First-principles data

tetragonal HfPdCu (space group I4mm), -1% isotropic strain within the (110) plane
functional: r2SCAN meta-GGA
volume: 15.7 Å3/atom

MnPbSb2O8 (space group Cmmm)
functional: SevenNet-l3i5 (machine-learned potential)
volume: 13.0 Å3/atom

rhombohedral YNi₄GaAl₂ (space group R3̄m)
functional: MACE-MPA-0 (machine-learned potential)
volume: 14.7 Å3/atom

tetragonal LuGaH₄F₂ (space group I4/mmm)
functional: HSE06 hybrid DFT
volume: 14.6 Å3/atom

hexagonal Ni₂Ge (space group P6₃/mmc), uniaxially strained by +1.6% along [112̄0]
functional: PET-OMAD-S (machine-learned potential)
volume: 11.5 Å3/atom

trigonal Cd₃Be₅S₄Se₄ (space group P3m1), under 4 GPa pressure
functional: r2SCAN meta-GGA
volume: 18.6 Å3/atom

Ta3Mo5 (space group Imm2), at 8 GPa
functional: EAM (force field)
volume: 15.9 Å3/atom

In3Al2As2Sb3 (space group Cm)
functional: r2SCAN meta-GGA
volume: 30.0 Å3/atom

monoclinic YGaN₂ (space group C2/m)
functional: SevenNet-0 (machine-learned potential)
volume: 12.4 Å3/atom

monoclinic Se (space group C2/m), under 6 GPa pressure
functional: rev-vdW-DF2
volume: 21.1 Å3/atom
expt.: Se (P21/c) at ambient pressure: volume = 30.28 Å³/atom (diffraction)

orthorhombic UAs₂ (space group Pnma), +2.4% isotropic strain within the (100) plane
functional: GGA-PBEsol
volume: 21.0 Å3/atom
expt.: unstrained UAs2 (P4/nmm): volume = 21.15 Å³/atom (diffraction)

SrLa2Al2Ge4 (space group P-1), C2/m order
functional: GGA-PBEsol
volume: 23.1 Å3/atom

tetragonal Ta₃Cu₅ (space group P4/mmm), +0.8% isotropic strain within the (001) plane
functional: GGA-PBEsol
volume: 13.8 Å3/atom

orthorhombic Cu₂Zn₂SSe₃ (space group Cmmm)
functional: r2SCAN meta-GGA
volume: 17.1 Å3/atom

tetragonal HfTiPd₂Ge₄ (space group P4mm)
functional: HISS
volume: 16.1 Å3/atom

tetragonal LiNbIrAl (space group P4̄2m)
functional: r2SCAN meta-GGA
volume: 14.8 Å3/atom